First-principles data

Formula & Symmetry & System & Theory & Result & experiment \\
\hline
Cr4 Hf1 W1 & F-43m & Ti_Cr, 1 in 16 & DFT (PBEsol) & density of states within about 0.4 eV of the Fermi energy 0.923 states/eV per atom & - \\
Al1 Ga1 Ge1 La1 Pd1 & C2 & - & r2SCAN meta-GGA & density of states within about 0.4 eV of the Fermi energy 0.252 states/eV per atom; LaPdGa2Ge–LaPdAl2Ge mixing energy (Imm2 endmembers as reference) 14.14 meV atom⁻¹ & - \\
SrCuO2 & Cmcm & - & BLYP & density of states within about 0.4 eV of the Fermi energy 0.177 states/eV per atom & - \\
Mg1 O4 V2 & P3m1 & - & vdW-DF-cx & density of states within about 0.4 eV of the Fermi energy 0.568 states/eV per atom; near-E_F spin polarization 84.59 %; largest local magnetic moment (spin contribution) 1.906 μ_B & Mg1 O4 V2 (tetragonally distorted spinel, I-4m2): ordered moment 0.47 μB (for V, neutron diffraction) \\
FeIr7 & I4/mmm & Pt substituting for Fe, 1 in 4 & DFT (PBEsol) & density of states within about 0.4 eV of the Fermi energy 0.979 states/eV per atom; near-E_F spin polarization 3.37 %; largest local magnetic moment (spin contribution) 2.628 μ_B & - \\
In2B2As3Sb & Cm & neutral In-on-Sb antisite, 48-atom cell & r2SCAN meta-GGA & density of states within about 0.4 eV of the Fermi energy 0.128 states/eV per atom & - \\
Se1 Ta1 Te3 Zr1 & P3m1 & - & DFT-LDA & density of states within about 0.4 eV of the Fermi energy 0.457 states/eV per atom & - \\
Hf5 W1 & Cmmm & - & DFT-LDA & density of states within about 0.4 eV of the Fermi energy 1.128 states/eV per atom & - \\